DFT results

1. As2Se3 (C2/m): HSE06+D3 volume 24.1 Å³ per atom; vs lab value: volume 23.13 Å³/atom (diffraction)
2. tetragonal AgIn8 (I4/mmm, no. 139), pressurized to 2 GPa: GGA-PBEsol volume 23.1 Å³ per atom
3. SiBiTe3 (R-3): rev-vdW-DF2 volume 33.3 Å³ per atom
4. rhombohedral Sc4Co2NiZn (R-3m, no. 166): GGA-PBEsol elastic constant C33 180.9 GPa, elastic constant C44 48.34 GPa, Poisson's ratio (Hill average) 0.318, longitudinal speed of sound in a polycrystal 5.627 km/s, transverse speed of sound in a polycrystal 2.906 km/s, elastic Debye temperature 388.6 K
5. cubic MgPb3Se4 (P-43m, no. 215): evGW0@r2SCAN calculated smallest direct gap 1.612 eV
6. C5H10N2Te2 (C2/c): LDA hole mass (harmonic mean over directions) 1.011 m_e
7. rhombohedral Hf3TiSe8 (R-3m, no. 166), using the Hf3TiS8 cell parameters: rev-vdW-DF2 density of states within about 0.4 eV of the Fermi level 0.215 states/eV per atom, shear modulus (Hill average) 25.94 GPa, Young's modulus (Hill average) 69.01 GPa, elastic constant C11 135.9 GPa, elastic constant C12 41.24 GPa, elastic constant C13 39.41 GPa
8. orthorhombic Sc6ZnAl5 (Cmmm, no. 65): PET-OMat-S (machine-learned potential) lowest optical phonon at the zone centre (negative if imaginary) 53.10 cm⁻¹
9. monoclinic FeGaSi (C2/m, no. 12): r²SCAN magnetic moment 0.21 μB per atom
10. monoclinic Sn2H2Cl4 (P21/c, no. 14): PBEsol+D3(BJ) electron effective mass 1.64 electron masses
11. hexagonal Mg2CuAl (P63/mmc, no. 194): GGA-PBEsol formation energy -0.08 eV per atom
12. orthorhombic ZrCoSi (Pnma, no. 62), +3% equibiaxial strain in (100): PET-OMAD-S (machine-learned potential) energy relative to the unstrained cell 23.34 meV/atom, mean in-plane stress, positive in tension 8.498 GPa
13. rhombohedral Sc3IrO (R-3c, no. 167): BLYP (remark: doubtful: it includes the strain energy of another functional's geometry) formation energy -1.83 eV per atom
14. orthorhombic CsKBi3 (Fmmm, no. 69): MVS density of states within about 0.2 eV of the Fermi level 0.157 states/eV per atom
15. monoclinic Au2MgSiS3Se (Cm, no. 8): WC hole mass (harmonic mean over directions) 0.458 m_e
16. tetragonal Pb4GeSe5 (I4, no. 79): PET-MAD-S 1.6 (machine-learned potential) lowest optical phonon at the zone centre (negative if imaginary) -45.68 cm⁻¹
17. Ir3Pt4Cu (P4/mmm), on the lattice of Co3Pt4Cu: LDA+SOC density of states within about 0.2 eV of the Fermi level 1.165 states/eV per atom
18. In3ScO6 (R-3): MACE-MPA-0 (machine-learned potential) (remark: without LO-TO splitting) highest zone-center phonon 613 cm⁻¹
19. MgTiS3 (C2/c): MACE-MPA-0 (machine-learned potential) bulk modulus 46 GPa
20. monoclinic HfZrO4 (Pm, no. 6): GW (G₀W₀@PBE) calculated smallest direct gap 5.384 eV
21. monoclinic SrBaO4 (C2/m, no. 12): MACE-MPA-0 (machine-learned potential) lowest optical phonon at the zone centre (negative if imaginary) 86.63 cm⁻¹
22. TiTa4Hf5 (P4/mmm): GGA-PBEsol bulk modulus 134 GPa
23. orthorhombic NbFeIrNi (Pmmm, no. 47), ↑↑↓: GGA-PBEsol magnetic moment 0.15 μB per atom
24. tetragonal GeCl2F (I4/mmm, no. 139): AM05 formation energy -1.15 eV per atom
25. orthorhombic BaSrPt2Sn6 (Amm2, no. 38): TM (remark: doubtful) density of states within about 0.2 eV of the Fermi level 0.412 states/eV per atom
26. tetragonal LaGaH4F2 (I4/mmm, no. 139): SevenNet-0 (machine-learned potential) lowest optical phonon at the zone centre (negative if imaginary) -108.7 cm⁻¹
27. triclinic Li2Ba7Pb2P12O40 (P-1, no. 2): vdW-DF-cx calculated smallest direct gap 4.791 eV
28. tetragonal CsRbH2Cl4 (I422, no. 97), pressurized to 0.5 GPa: GGA-PBEsol calculated smallest direct gap 5.491 eV
29. Ta4FeZn (P4/mmm): MACE-MPA-0 (machine-learned potential) (remark: without LO-TO splitting) highest zone-center phonon 169 cm⁻¹
30. triclinic ZnTl3AsSe4 (P1, no. 1), under biaxial strain of +1% in the (001) plane, other dimensions fixed: r²SCAN energy relative to the unstrained cell 1.096 meV/atom, mean in-plane stress, positive in tension 0.654 GPa
31. tetragonal Cs2K2Mg4Sb3As (I4mm, no. 107): HSE calculated band gap 1.59 eV
32. tetragonal CsRbCa2As2 (P4mm, no. 99): HSE calculated band gap 1.97 eV